Simulation summary

We ran HSE06@PBE on a freestanding sheet of Ga$_2$TeSe (space group R3m, No. 160) (4-layer slab) (remark: doubtful) and found that its electron affinity χ is 3.68 eV. We ran DFT-PBEsol on the (11-20) surface of BaAlSiH (space group P3m1) (8.6 Å film) and found that its electron affinity χ is 3.25 eV. When the SnGeO$_4$ (010) surface (space group Cmmm, No. 65) (13.1-Å-thick slab) is calculated with PBE+D3(BJ), the electron affinity χ is 6.55 eV. When a freestanding sheet of beta-GaS (space group P6$_3$/mmc, No. 194) (number of layers: 1) is calculated with PBE+D3(BJ), the electron affinity χ is 3.70 eV. When the GeSi$_7$ (010) surface (space group Cmm2, No. 35) (d$_{slab}$ = 19.0 Å, hydrogen termination) is calculated with DFT (LDA), the electron affinity χ is 4.15 eV. We ran DFT-PBEsol on the CuGaSSe (010) surface (space group Cc, No. 9) (3.8-Å-thick slab) and found that its electron affinity χ is 3.62 eV. We ran HSE03 on a film, in (001) orientation, of CsI (roughly 8 angstroms thick) and found that its electron affinity χ is 1.31 eV. When the α-As$_2$Te$_3$ (100) surface (space group C2/m, No. 12) (13.9-Å-thick slab) is calculated with BLYP, the electron affinity χ is 3.84 eV. When a sheet of alpha-SnSe (space group Pnma) (3 layers) is calculated with rev-vdW-DF2, the electron affinity χ is 3.80 eV. Measurements on SnSe (orthorhombic (GeS-type, Pnma)) find an electron affinity of 4.03 eV ((100) face, photoemission plus optical absorption). When a sheet of InGaSSe (space group P3m1) (2 layers) is calculated with HSE06@PBE (remark: doubtful), the electron affinity χ is 4.41 eV. When the (110) surface of zinc-blende CdSe (space group F-43m) (10.8 Å film) is calculated with PBE0@PBE, the electron affinity χ is 3.84 eV. In experiments on CdSe (P63mc), the electron affinity is 4.95 eV (approximate value). We ran DFT-PBE on the wurtzite InSb (11$\bar{2}$0) surface (space group P6$_3$mc, No. 186) (7.0-Å-thick slab) and found that its electron affinity χ is 4.16 eV. In experiments on InSb (F-43m), the electron affinity is 4.59 eV.